According to DFT-HSE06, Sn₂Hg₃Cs₂S₈ (P1̄, no. 2) has an average volume per atom of 32.1 A^3/atom. According to DFT-r2SCAN, MnMgP (P4/nmm, no. 129) has an average volume per atom of 14.5 A^3/atom. According to DFT-r2SCAN, Y2FeIrGa4 (Amm2) (remark: not the ground state) has an average volume per atom of 18.0 A^3/atom. At the r²SCAN+rVV10 level, CuNiZr₂ (P2₁/m, no. 11) shows an average volume per atom of 16.8 A^3/atom. According to DFT-PBEsol, ZrHfN₂ (Pmmn, no. 59) has an average volume per atom of 11.6 A^3/atom. At the DFT-PBEsol level, In₄Ag₂Au (P1̄, no. 2) shows an average volume per atom of 21.9 A^3/atom. At the SevenNet-0 (machine-learned potential) level, RhMnSb (F4̄3m, no. 216) shows an average volume per atom of 19.0 A^3/atom. Experimentally, it has a volume of 19.34 Å³/atom (diffraction). According to DFT-r2SCAN, Ga₂Ag₂SSe₃ (C2, no. 5) has an average volume per atom of 23.9 A^3/atom. According to PET-OMat-S (machine-learned potential), Ag₈Sc (I4/mmm, no. 139) has an average volume per atom of 18.2 A^3/atom. At the DFT-PBEsol level, Zn₃MgO₄ (Pmmm, no. 47) shows an average volume per atom of 9.7 A^3/atom. At the DFT-HSE06 level, BaN₃Cl (P2₁/m, no. 11) shows an average volume per atom of 19.6 A^3/atom. At the DFT-PBEsol level, Fe₄PtRe₃ (Fmm2, no. 42) shows an average volume per atom of 12.2 A^3/atom. According to DFT-r2SCAN, Cd₂Cu₉Ca (P4/mbm, no. 127) has an average volume per atom of 14.4 A^3/atom. At the DFT-r2SCAN level, GaHf₂C (P6₃/mmc, no. 194) shows an average volume per atom of 16.2 A^3/atom. At the DFT-r2SCAN level, Mo₂Y₂Ge₂C (C2/m, no. 12) shows an average volume per atom of 18.1 A^3/atom. According to DFT-r2SCAN, ZrTiGe2O8 (Cmm2) has an average volume per atom of 10.5 A^3/atom. According to DFT-PBEsol, Ge2STe (P21/m) has an average volume per atom of 22.7 A^3/atom. At the PET-OMAD-S (machine-learned potential) level, TiZrHf₂N₄ (P3m1, no. 156) shows an average volume per atom of 10.9 A^3/atom. At the BEEF-vdW level, Sc2RhPd (Immm) shows an average volume per atom of 17.7 A^3/atom. At the MS-PBEl level, In3AlSb2As2 (Amm2) shows an average volume per atom of 30.7 A^3/atom. At the Stillinger-Weber (force field) level, CdHg3ZnTe5 (Imm2) shows an average volume per atom of 32.6 A^3/atom. According to DFT-PBEsol, Li₃K₅O₄ (P4̄3m, no. 215) has an average volume per atom of 17.3 A^3/atom. According to DFT-PBEsol, Cu₂W₅Ti (P4̄m2, no. 115) has an average volume per atom of 14.7 A^3/atom. According to DFT-HSE06, GaAl3SbPAs2 (Amm2) has an average volume per atom of 23.8 A^3/atom. At the EAM (force field) level, CuNi₃Co₃ (P6₃/m, no. 176) shows an average volume per atom of 11.2 A^3/atom. According to DFT-HSE06, MgHgZnS3 (Imm2) has an average volume per atom of 22.8 A^3/atom. At the PET-MAD-S 1.6 (machine-learned potential) level, LaCd₂Mg₂Sr₃ (I4mm, no. 107) shows an average volume per atom of 33.4 A^3/atom. At the DFT-r2SCAN level, TiTaSi₃C₅ (Cm, no. 8) shows an average volume per atom of 11.6 A^3/atom. At the DFT-PBEsol level, In₄AgAu (P4/mmm, no. 123) shows an average volume per atom of 23.4 A^3/atom. According to PET-OMAD-S (machine-learned potential), In₂Ir₂Sr (Fmmm, no. 69) has an average volume per atom of 22.0 A^3/atom. At the DFT-PBEsol level, GaCr₂V₂Se₈ (Imm2, no. 44) shows an average volume per atom of 19.4 A^3/atom. At the DFT-PBEsol level, Sc6PtS2 (P-62m) shows an average volume per atom of 18.4 A^3/atom.